With r²SCAN+U+rVV10, we obtain for Cu₄Ge₃SiO₁₂ (space group Pmm2) a computed band-gap energy of 2.5 eV.

Experimentally, WS2 (P63/mmc) has a band gap of 1.4 eV (bulk, indirect). With GW (G0W0 from r²SCAN), we obtain for 2H-tungsten disulphide (space group P6₃/mmc) a computed band-gap energy of 1.6 eV.

With HSE06, we obtain for KBi(SO₄)₂ (space group R32) a computed band-gap energy of 5.9 eV.

With HSE06, we obtain for Rb₂NpF₇ (space group C2/c) a computed band-gap energy of 3.3 eV.

With HSE06, we obtain for NiGa₂Se₄ (space group P3̄m1) a computed band-gap energy of 1.5 eV.

Calculations on C5H8N2O (space group P-1) with HSE06 yield a computed band-gap energy of 6.5 eV.

Calculations on Zr₃CN₂ (space group Immm) with HSE06 yield a computed band-gap energy of 0.0 eV.

With HSE06, we obtain for LiVF₄ (space group P2/c) a computed band-gap energy of 3.6 eV.

When Hg3AsSe4I (P63mc) is measured, the band gap is 2.13 eV (optical absorption). With HSE06, we obtain for Hg₃AsSe₄I (space group P6₃mc) a computed band-gap energy of 2.0 eV.

Calculations on scheelite-type hafnium germanate with GW (G0W0 from r²SCAN) yield a computed band-gap energy of 6.9 eV.

With r²SCAN, we obtain for HfTiFe₂ (space group Fm3̄m) a computed band-gap energy of 0.0 eV.

With HSE06, we obtain for Bi₂Sn₅S₈ (space group P3̄m1) a computed band-gap energy of 0.2 eV.

Calculations on Na₂SnSiS₄ (space group Pmn2₁) with HSE06 yield a computed band-gap energy of 2.9 eV.

Experimentally, CrSbS3 (Pnma) has a band gap of 0.9 eV (resistivity against temperature). With HSE06, we obtain for chromium antimony trisulfide (space group Pnma) a computed band-gap energy of 1.6 eV.

With r²SCAN+rVV10, we obtain for La₄NBr₅ (space group C2/m) a computed band-gap energy of 0.0 eV.

Calculations on C₅H₁₂BrNO (space group P2₁/m) with r²SCAN+rVV10 yield a computed band-gap energy of 5.5 eV.

With HSE06, we obtain for RbAtCl₄ (space group I4/mcm) a computed band-gap energy of 3.4 eV.

Calculations on SrGaBi (space group Pnma) with r²SCAN+rVV10 yield a computed band-gap energy of 0.0 eV.

With HSE06, we obtain for MgBeSe₂ (space group I4̄2d) a computed band-gap energy of 3.6 eV.

With r²SCAN+rVV10, we obtain for C₁₆H₃₉NaO₆Si₃ (space group R3) a computed band-gap energy of 3.9 eV.

Calculations on Na₂ZnRh₂O₆ (space group C2/m) with HSE06 yield a computed band-gap energy of 1.4 eV.

Calculations on MgB₂S₄ (space group P2₁/c) with HSE06 yield a computed band-gap energy of 4.0 eV.

With r²SCAN+rVV10, we obtain for C₁₈H₁₄FNO₂ (space group P1̄) a computed band-gap energy of 2.9 eV.

With r²SCAN+rVV10, we obtain for Sr₂MgPd₄Bi₃ (space group P4̄m2) a computed band-gap energy of 0.0 eV.